We ran r²SCAN on CaLa (space group #187) and found that its lattice constant a is 3.784 Å, its lattice constant c is 6.407 Å, its density is 3.741 g/cm³ and its mean distance to the nearest neighbour is 3.784 Å.
We ran HSE06 on ordered Mg0.2Zn0.8Se (space group #119) and found that its electron effective mass is 0.15 electron masses.
When BaPdN (space group #131) is calculated with MACE-MPA-0 (machine-learned potential), the volume is 21.7 Å³ per atom.
When Ga4Al3P7 (space group #160) is calculated with PBEsol, the formation energy is -0.48 eV per atom.
We ran LDA on Cu2Ga2Se3Te (space group #5) ([100], [010] shear strain component = +1.2%) and found that its energy relative to the unstrained cell is 0.433 meV/atom and its shear stress is 0.517 GPa.
When CuYCl4 (space group #82) is calculated with r²SCAN+D3(BJ)+SOC, the formation energy is -1.82 eV per atom.
We ran optB88-vdW on CaCo2SiSb (space group #107) (remark: doubtful: it includes the strain energy of another functional's geometry) and found that its formation energy is -0.48 eV per atom.
When TaTiW4Mo2 (space group #115) is calculated with PBEsol, the density of states within about 0.2 eV of the Fermi level is 0.556 states/eV per atom, the shear modulus (Hill average) is 113.5 GPa, the Young's modulus (Hill average) is 298.8 GPa, the elastic constant C11 is 414.8 GPa, the elastic constant C12 is 217.4 GPa and the elastic constant C13 is 181.3 GPa.
When LaCu2Al3 (space group #191) is calculated with HSE12s, the elastic constant C33 is 164.1 GPa, the elastic constant C44 is 74.69 GPa, the Poisson's ratio (Hill average) is 0.226, the longitudinal speed of sound in a polycrystal is 5.607 km/s, the transverse speed of sound in a polycrystal is 3.335 km/s and the elastic Debye temperature is 420.1 K.
We ran PBEsol on TaW2MoAs4 (space group #25) (at the lattice parameters of TaW2MoP4) and found that its calculated band gap is 0.00 eV.
We ran r²SCAN+rVV10 on orthorhombic GeS (space group #62) and found that its formation energy is -0.34 eV per atom. Measurements on it find a formation enthalpy of -69 kJ/mol (orthorhombic).
We ran HSE06 on Na2LiTaS4 (space group #111) and found that its calculated smallest direct gap is 4.343 eV.
We ran PBEsol on HSE06 bands + spin-orbit coupling on wurtzite SiC and found that its electron mobility at 300 K (mean over directions) is 1703 cm²/(V s), its electron mobility at 300 K (along c) is 2309 cm²/(V s), its electron mobility at 300 K (along the stress) is 2309 cm²/(V s), its hole mobility at 300 K (mean over directions) is 141.0 cm²/(V s), its hole mobility at 300 K (in the basal plane) is 148.3 cm²/(V s) and its hole mobility at 300 K (along c) is 126.3 cm²/(V s). Experimentally, SiC (4H, P63mc) has an electron mobility of 1000 cm²/(V s) (along c, 298 K, light doping, 1e14 cm-3), a hole mobility of 120 cm²/(V s) (in the basal plane, 298 K) and a hole mobility of 120 cm²/(V s) (along c, 298 K). Experimentally, SiC (6-layer polytype, P63mc) has a hole mobility of 90 cm²/(V s) (300 K, handbook's upper value for pure samples). Experimentally, SiC (6H, P63mc) has an electron mobility of 380 cm²/(V s).
We ran HSE06 on MgCa2F6 (space group #162) (under uniaxial strain of +1.5% in the [0001] direction) and found that its calculated band gap is 9.09 eV.
We ran HSE06 on MgY2Ag (space group #123) and found that its elastic constant C13 is 36.52 GPa, its elastic constant C33 is 70.22 GPa, its elastic constant C44 is 35.52 GPa, its Poisson's ratio (Hill average) is 0.263, its longitudinal speed of sound in a polycrystal is 4.269 km/s and its transverse speed of sound in a polycrystal is 2.422 km/s.
When Cd2HgZn3Te6 (space group #156) is calculated with r²SCAN, the electron effective mass is 0.08 electron masses.
We ran LAK on YNi (space group #11) and found that its density of states within about 0.4 eV of the Fermi level is 0.716 states/eV per atom.
When HfAgIn (space group #194) is calculated with r²SCAN, the density of states within about 0.2 eV of the Fermi level is 0.684 states/eV per atom, the Drude plasma energy (mean over directions) is 4.856 eV, the Drude plasma energy (in the basal plane) is 3.361 eV, the Drude plasma energy (along c) is 6.940 eV, the resistivity times mean free path, ρλ (mean over directions) is 10.79 10⁻¹⁶ Ω m² and the resistivity times mean free path, ρλ (in the basal plane) is 21.52 10⁻¹⁶ Ω m².
We ran HISS on FePtNi10 (space group C2/m) and found that its magnetic moment is 1.04 μB per atom.
We ran r²SCAN on MgCd2S3 (space group #164) and found that its lowest optical phonon at the zone centre (negative if imaginary) is 77.86 cm⁻¹, its mean electronic relative permittivity is 6.657, its long-wavelength refractive index (mean over directions) is 2.580 and its birefringence (extraordinary less ordinary index) is -0.009.
When As2Se3 (space group #164) (biaxially strained by +0.8% in the (0001) plane) is calculated with rVV10 (remark: without LO-TO splitting), the highest zone-center phonon is 231 cm⁻¹.
We ran MACE-MPA-0 (machine-learned potential) on Ti4ZnInN2 (space group #187) and found that its volume is 14.0 Å³ per atom.
When ordered NbSe1.5Te0.5 (space group #187) is calculated with rVV10, the elastic constant C33 is 48.30 GPa, the elastic constant C44 is 5.17 GPa and the Poisson's ratio (Hill average) is 0.354.
When LiCu2VS4 (space group #111) is calculated with HSE06, the calculated band gap is 1.95 eV.
When TaNb3Ni4Ga4 (space group #215) is calculated with r²SCAN, the hole mass (harmonic mean over directions) is 0.208 m_e, the highest zone-centre vibration of the computed cell is 278.3 cm⁻¹ and the energy of mixing from TaNiGa and NbNiGa in the F-43m structure is -0.174 meV/atom.
When IrPS (space group P213) (+3.6% uniaxial strain along [001]) is calculated with HSE06, the calculated smallest direct gap is 3.062 eV, the energy relative to the unstrained cell is 25.65 meV/atom and the uniaxial stress, positive in tension is 14.79 GPa.
We ran HSE06 on BaCaLi2Zn2 (space group P-3m1) and found that its bulk modulus is 19 GPa.
We ran PBEsol on Sc3CdGa2 (space group P4/mmm) and found that its elastic constant C33 is 96.41 GPa, its elastic constant C44 is 74.37 GPa, its Poisson's ratio (Hill average) is 0.301, its longitudinal speed of sound in a polycrystal is 4.851 km/s, its transverse speed of sound in a polycrystal is 2.590 km/s and its elastic Debye temperature is 322.3 K.
We ran r²SCAN on Hf5TiS6 (space group P-62m) (+2% biaxial strain in the (0001) plane) and found that its volume is 17.3 Å³ per atom.
When Rb2CdSnBr6 (space group #146) is calculated with vdW-DF3-opt1, the volume is 33.9 Å³ per atom.
When GaAlTe3 (space group #161) is calculated with PET-OMAD-S (machine-learned potential), the volume is 26.9 Å³ per atom.
We ran optB88-vdW on ZrPtPdZn (space group Imm2) (remark: doubtful: it includes the strain energy of another functional's geometry) and found that its formation energy is -0.79 eV per atom.